{"compound": "β-Ag2MoO4", "method": "revTPSS", "average volume per atom [Å³/atom]": 14, "measured": "volume = 14.45 Å³/atom (298 K, diffraction)"}
{"compound": "Cd2SnO4", "space_group": "Pbam", "system": "on the r2SCAN structure", "method": "r2SCANh", "theoretical band gap E_g [eV]": 1.9}
{"compound": "orthorhombic CsLiO4S", "space_group": "Pnma, no. 62", "method": "MS2", "average volume per atom [Å³/atom]": 16, "measured": "volume = 16.25 Å³/atom (diffraction)"}
{"compound": "Magnéli phase O7Ti4", "method": "GGA-PBEsol", "net magnetization [μB per atom]": 0.1}
{"compound": "monoclinic B2BaCuO5", "space_group": "C2, no. 5", "method": "r2SCAN+rVV10", "energy of cohesion [eV per atom]": 6.13}
{"compound": "rock-salt CHf", "method": "optB88-vdW", "heat of formation [eV per atom]": -1.0, "measured": "formation enthalpy = -54.2 kcal/mol (298 K)"}
{"compound": "wolframite NiO4W", "system": "r2SCAN+U relaxed structure", "method": "HSE", "remark": "on the structure from r²SCAN+U, of the electrons alone, at long wavelengths", "real part of the refractive index": 2.22, "n_max − n_min": 0.129}
{"compound": "cubic CaTiO3", "space_group": "Pm-3m", "method": "r2SCAN0", "heat of formation [eV per atom]": -3.4, "measured": "CaTiO3 (perovskite, Pnma): formation enthalpy = -1658.5 kJ/mol, or -3.4379 eV/atom (298 K)"}
{"compound": "monoclinic CoP2", "space_group": "P2_1/c, no. 14", "method": "optB88-vdW", "length of lattice vector a [Å]": 5.573, "lattice parameter b [Å]": 5.569, "cell length c [Å]": 5.637, "β angle [deg]": 114.26, "measured": "a = 5.55, b = 5.54, c = 5.61 Å (powder, on the paper's own axes)"}
{"compound": "hexagonal PbSe2Ta", "space_group": "P-6m2, no. 187", "method": "r2SCAN0", "θ_Debye [K]": 195, "measured": "Debye temperature = 144 K (single crystal, calorimetric, low-temperature heat capacity)"}
{"compound": "cubic As2Pt", "space_group": "Pa-3, no. 205", "system": "geometry optimized with r2SCAN", "method": "r2SCAN with its own U and V", "theoretical band gap E_g [eV]": 0.1, "measured": "band gap = 0.55 eV"}
{"compound": "β-GaS", "system": "at the r2SCAN+rVV10 geometry", "method": "LC-ωPBE", "theoretical band gap E_g [eV]": 6.9, "measured": "band gap = 2.62 eV (beta, hexagonal layered, single crystal, 10 K, optical transmission)"}